Compound; Symmetry; Theory; Remark; Magnetic moment [μ_B/atom]; observed
Bi2Ge3Te6; R3m, No. 160; r2SCAN+rVV10; -; 0.00; -
PdPtCuGa; I-4m2; r2SCAN meta-GGA; -; 0.00; -
MoMn4B5; P-1, No. 2; r2SCAN meta-GGA; -; 0.95; -
Rb2LiCeF6; Fm-3m, No. 225; r2SCAN+U; the magnetic order is undecided; 0.10; -
monoclinic perovskite bismuth manganite; C2/c, No. 15; DFT (PBE); -; 0.80; saturation moment per atom 0.72 μB (monoclinic distorted perovskite, ceramic, 5 K, magnetometry)
SrCoO2; Pnma, No. 62; r2SCAN+U; -; 0.00; -
KPd2O3; R-3m, No. 166; HSE06+D3; -; 0.00; -
Pd4O3Cl2; I-4m2, No. 119; r2SCAN+rVV10; -; 0.00; -